DFT results

SmBiW₂O₉ (No. 62) | RPBE | lattice parameter a: 33.137 angstrom | lattice parameter b: 5.779 angstrom | cell parameter along the c axis: 4.131 angstrom; vs measured: a = 32.38, b = 5.664, c = 3.996 Å (293 K, diffraction, on the paper's own axes)